Computed values

Q: What does GGA-PBE give for TaSi₃C₂Ge₂ (Pm, #6)?
A: The lattice constant a is 5.125 Å, the cell length b is 2.995 Å, the length of lattice vector c is 7.627 Å, the mass per unit volume is 6.163 g/cm^3, the avg. NN distance r_NN is 2.055 Å and the β angle of the conventional unit cell is 90.50 degrees.

Task: estimate the DFT-LDA result for alpha-Ti (P6₃/mmc, #194).
Answer: lattice constant a 2.861 Å, length of lattice vector c 4.527 Å, mass per unit volume 4.954 g/cm^3 and avg. NN distance r_NN 2.802 Å
As measured, Ti (P63/mmc) has a = 2.95, c = 4.72 Å (α, hcp, phase stable below 880 C) and a density of 4.51 g/cm³ (α, hexagonal close-packed, 298 K).

Q: What does PBE+D3(BJ) give for Sr₃Fe₂O₅Br₂ (I4/mmm, #139) (+1% biaxial strain in the (001) plane) (remark: not the ground state)?
A: The lattice constant a is 3.956 Å, the length of lattice vector c is 25.25 Å, the mass per unit volume is 5.163 g/cm^3, the avg. NN distance r_NN is 2.313 Å, the smallest first-neighbour distance of strontium is 2.536 Å and the longest Sr bond length in the first coordination shell is 2.869 Å.
Measurements on unstrained Sr3Fe2O5Br2 (I4/mmm) find a = 3.955, c = 25.415 Å (diffraction).

Q: What does GGA-PBE give for Ru?
A: The lattice constant a is 2.721 Å, the length of lattice vector c is 4.286 Å, the mass per unit volume is 12.21 g/cm^3 and the avg. NN distance r_NN is 2.657 Å.
In the lab, it shows a = 2.706 Å (hexagonal, 293 K) and a density of 12.41 g/cm³ (hcp, 298 K, uncertain).

Q: What does GGA-PBE give for NaSb (P2₁/c, #14)?
A: The lattice constant a is 6.795 Å, the cell length b is 6.408 Å, the length of lattice vector c is 12.54 Å, the mass per unit volume is 3.958 g/cm^3, the avg. NN distance r_NN is 3.075 Å and the β angle of the conventional unit cell is 117.2 degrees.
In the lab, it shows a = 6.8, b = 6.34, c = 12.48 Å (experimental cell quoted from Crystal Structures 1, on the paper's own axes) and a density of 4.03 g/cm³ (monoclinic, calculated from crystal structure).

Task: estimate the GGA-PBEsol result for wurtzite CdSe (P63mc) (+0.8% biaxial strain in the (0001) plane).
Answer: lattice constant a 4.343 Å, length of lattice vector c 6.979 Å, mass per unit volume 5.577 g/cm^3, avg. NN distance r_NN 2.645 Å, smallest first-neighbour distance of selenium 2.645 Å and longest Se bond length in the first coordination shell 2.646 Å
In experiments on unstrained CdSe (hexagonal, P63mc), the density is 5.67 g/cm³. In experiments on unstrained CdSe (wurtzite, P63mc), a = 4.3, c = 7.002 Å.

Task: estimate the GGA-PBE result for Li₂PbNAs (P4/mmm, #123) (-0.5% biaxial strain in the (001) plane).
Answer: lattice constant a 4.145 Å, length of lattice vector c 4.745 Å, mass per unit volume 6.315 g/cm^3, avg. NN distance r_NN 2.304 Å, smallest first-neighbour distance of lead 2.372 Å and longest Pb bond length in the first coordination shell 2.372 Å

Task: estimate the DFT-LDA result for Y₂Sc₅N₇ (R-3m, #166).
Answer: lattice constant a 3.217 Å, length of lattice vector c 55.17 Å, mass per unit volume 5.044 g/cm^3, avg. NN distance r_NN 2.261 Å, smallest first-neighbour distance of yttrium 2.347 Å and longest Y bond length in the first coordination shell 2.347 Å

Q: What does GGA-PBEsol give for ordered InP₀.₅As₀.₅ (P-4m2, #115) (+1.2% biaxial strain in the (001) plane)?
A: The lattice constant a is 4.282 Å, the length of lattice vector c is 5.901 Å, the mass per unit volume is 5.148 g/cm^3, the avg. NN distance r_NN is 2.587 Å, the smallest first-neighbour distance of arsenic is 2.629 Å and the longest As bond length in the first coordination shell is 2.629 Å.

Task: estimate the GGA-PBEsol result for CuPt-type In₀.₅Ga₀.₅As (+1.5% uniaxial strain along [0001]).
Answer: lattice constant a 4.147 Å, length of lattice vector c 20.75 Å, mass per unit volume 5.391 g/cm^3, avg. NN distance r_NN 2.518 Å, smallest first-neighbour distance of indium 2.593 Å and longest In bond length in the first coordination shell 2.652 Å

Task: estimate the GGA-PBE result for ZrTiSi2 (Pmn21).
Answer: lattice constant a 3.727 Å, cell length b 6.772 Å, length of lattice vector c 5.183 Å, mass per unit volume 4.957 g/cm^3, avg. NN distance r_NN 2.545 Å and smallest first-neighbour distance of zirconium 2.704 Å

Task: estimate the GGA-PBEsol result for Ba₂TiSnO₆ (Pmm2, #25) (+1% biaxial strain in the (010) plane).
Answer: lattice constant a 4.095 Å, cell length b 8.017 Å, length of lattice vector c 4.144 Å, mass per unit volume 6.558 g/cm^3, avg. NN distance r_NN 2.139 Å and smallest first-neighbour distance of tin 2.047 Å

Q: What does PBE+D3(BJ) give for Sn2SSe2Te (P3m1) (+1% biaxial strain in the (0001) plane)?
A: The lattice constant a is 3.893 Å, the length of lattice vector c is 11.86 Å, the mass per unit volume is 5.923 g/cm^3, the avg. NN distance r_NN is 2.750 Å, the smallest first-neighbour distance of sulfur is 2.658 Å and the longest S bond length in the first coordination shell is 2.658 Å.

Q: What does GGA-PBE give for HfTiSi2 (P21/m)?
A: The lattice constant a is 5.142 Å, the cell length b is 3.715 Å, the length of lattice vector c is 6.749 Å, the mass per unit volume is 7.278 g/cm^3, the avg. NN distance r_NN is 2.538 Å and the β angle of the conventional unit cell is 90.97 degrees.

Task: estimate the r2SCAN meta-GGA result for simple cubic Sb.
Answer: lattice constant a 3.086 Å, mass per unit volume 6.877 g/cm^3 and avg. NN distance r_NN 3.086 Å
In the lab, it shows a = 3.16 Å (diffraction). In the lab, Sb (hexagonal, R-3m) shows a density of 6.69 g/cm³ (293 K).

Task: estimate the PBE+U result for Li₆CuVF₁₂ (R-3, #148).
Answer: lattice constant a 8.650 Å and length of lattice vector c 10.18 Å

Q: What does GGA-PBEsol give for ScRuB (P-62m, #189)?
A: The lattice constant a is 6.409 Å, the length of lattice vector c is 3.175 Å, the mass per unit volume is 6.916 g/cm^3 and the avg. NN distance r_NN is 2.391 Å.

Q: What does GGA-PBE give for CoNiSi4 (R-3m) (+0.75% uniaxial strain along [11-20])?
A: The lattice constant a is 3.803 Å, the length of lattice vector c is 18.65 Å, the mass per unit volume is 4.879 g/cm^3, the avg. NN distance r_NN is 2.311 Å, the smallest first-neighbour distance of nickel is 2.343 Å and the longest Ni bond length in the first coordination shell is 2.369 Å.

Q: What does PBE+D3(BJ) give for VSnS₄ (C2/m, #12) (+1.6% uniaxial strain along [001])?
A: The lattice constant a is 12.41 Å, the cell length b is 3.438 Å, the length of lattice vector c is 6.364 Å, the mass per unit volume is 4.210 g/cm^3, the avg. NN distance r_NN is 2.411 Å and the smallest first-neighbour distance of vanadium is 2.370 Å.

Q: What does GGA-PBE give for ordered Ga₀.₄Al₀.₆P (I-4m2, #119) (at 1.5 GPa)?
A: The lattice constant a is 3.873 Å, the length of lattice vector c is 27.32 Å, the mass per unit volume is 3.041 g/cm^3, the avg. NN distance r_NN is 2.368 Å, the smallest first-neighbour distance of aluminum is 2.367 Å and the longest Al bond length in the first coordination shell is 2.370 Å.

Q: What does GGA-PBEsol give for CeLaRu4 (F-43m) (at 16 GPa)?
A: The lattice constant a is 7.333 Å, the mass per unit volume is 11.51 g/cm^3, the avg. NN distance r_NN is 2.739 Å, the smallest first-neighbour distance of ruthenium is 2.589 Å, the longest Ru bond length in the first coordination shell is 2.596 Å and the dilatation ΔV/V is -7.449 %.

Task: estimate the PBE+U result for Eu₂Os₃Ga₁₀ (P4/mbm, #127).
Answer: lattice constant a 8.978 Å and length of lattice vector c 6.626 Å

Task: estimate the r2SCAN meta-GGA result for rock-salt InAs.
Answer: lattice constant a 5.688 Å, mass per unit volume 6.849 g/cm^3, avg. NN distance r_NN 2.844 Å, smallest first-neighbour distance of indium 2.844 Å and longest In bond length in the first coordination shell 2.844 Å
As measured, InAs (F-43m) has a density of 5.66 g/cm³ (given as specific gravity).

Q: What does GGA-PBEsol give for Cu5AuSn2 (Amm2) (+1% biaxial strain in the (010) plane)?
A: The lattice constant a is 4.324 Å, the cell length b is 5.628 Å, the length of lattice vector c is 9.782 Å, the mass per unit volume is 10.49 g/cm^3, the avg. NN distance r_NN is 2.639 Å and the smallest first-neighbour distance of copper is 2.576 Å.

Task: estimate the GGA-PBE result for ZrWB₄ (P-6m2, #187).
Answer: lattice constant a 3.067 Å, length of lattice vector c 14.92 Å, mass per unit volume 8.697 g/cm^3, avg. NN distance r_NN 1.980 Å, smallest first-neighbour distance of boron 1.771 Å and longest B bond length in the first coordination shell 1.859 Å

Task: estimate the r2SCAN meta-GGA result for PbSi4Ge5 (I-4m2) (-1% biaxial strain in the (001) plane).
Answer: lattice constant a 3.970 Å, length of lattice vector c 28.90 Å, mass per unit volume 4.977 g/cm^3, avg. NN distance r_NN 2.431 Å, smallest first-neighbour distance of silicon 2.399 Å and longest Si bond length in the first coordination shell 2.418 Å

Q: What does GGA-PBE give for In₂GaAlO₆ (R3, #146)?
A: The lattice constant a is 5.257 Å, the length of lattice vector c is 13.78 Å, the mass per unit volume is 6.377 g/cm^3 and the avg. NN distance r_NN is 1.974 Å.

Task: estimate the PBE+U result for NaFeV2O7 (P2/c).
Answer: lattice constant a 8.900 Å, cell length b 4.992 Å, length of lattice vector c 6.961 Å and β angle of the conventional unit cell 112.4 degrees

Q: What does GGA-PBEsol give for CdCoO3 (P4/mmm) (at 6 GPa)?
A: The lattice constant a is 3.590 Å, the length of lattice vector c is 3.845 Å, the mass per unit volume is 7.349 g/cm^3, the avg. NN distance r_NN is 1.969 Å, the smallest first-neighbour distance of cobalt is 1.795 Å and the longest Co bond length in the first coordination shell is 1.923 Å.

Q: What does GGA-PBEsol give for InGa₃P₃As (Cm, #8)?
A: The lattice constant a is 13.14 Å, the cell length b is 3.958 Å, the length of lattice vector c is 6.866 Å, the mass per unit volume is 4.642 g/cm^3, the avg. NN distance r_NN is 2.386 Å and the β angle of the conventional unit cell is 99.82 degrees.

Task: estimate the GGA-PBEsol result for Fe₉PtPdNi (Amm2, #38).
Answer: lattice constant a 3.633 Å, cell length b 5.123 Å, length of lattice vector c 15.38 Å, mass per unit volume 10.01 g/cm^3, avg. NN distance r_NN 2.500 Å and smallest first-neighbour distance of iron 2.442 Å

Q: What does GGA-PBEsol give for ordered Hf₀.₂₅Ti₀.₇₅Si (Pm, #6) (Pm order with 40% unlike pairs)?
A: The lattice constant a is 6.566 Å, the cell length b is 3.654 Å, the length of lattice vector c is 10.06 Å, the mass per unit volume is 5.976 g/cm^3 and the avg. NN distance r_NN is 2.491 Å.